First-principles data

compound, space group, case, theory, remark, result, experimental value
ZnGa2GeN4, I-42m, +4.5% biaxial strain in the (001) plane, PET-MAD-S 1.6+D3(BJ) (machine-learned potential), -, direction-averaged lattice contribution to the thermal conductivity at 300 K 63.28 W m-1 K-1; lattice thermal conductivity perpendicular to the c axis at 300 K 64.22 W m-1 K-1; κL along the c axis at 300 K 61.42 W m-1 K-1; average lattice thermal conductivity of the isotopically pure crystal at 300 K 68.59 W m-1 K-1, -
1T-platinum ditelluride, -, -, r²SCAN, -, theoretical VBM–CBM gap 0.0 eV, "PtTe2 (1T monolayer, P-3m1): band gap 0.51 eV (monolayer, film, scanning tunneling spectroscopy)"
Pd3Zn, Pm-3m, +1.5% isotropic strain within the (001) plane, PET-OMAD-S (machine-learned potential), -, min. optical phonon freq. at Γ (imag. as negative) 126.4 cm^-1, -
NbNi5, P-62m, -, r²SCAN, -, heat of formation -0.1 eV/atom, -
barium peroxide (BaO2), Immm, -, optB88-vdW, -, mean atomic volume 19 A^3/atom, BaO2 (I4/mmm): volume 16.33 Å³/atom (diffraction)
SrH2SnO2BrCl, Cm, -, HSE, -, theoretical VBM–CBM gap 3.7 eV, -
Sc2STeSe, P2/m, -, rVV10, without LO-TO splitting, highest phonon wavenumber at q = 0 (without LO–TO splitting) 283 cm^-1, -
ordered Sn0.25Si0.25Ge0.5, Pm, +2% [010] uniaxial strain, GGA-PBEsol, without LO-TO splitting, highest phonon wavenumber at q = 0 (without LO–TO splitting) 373 cm^-1, -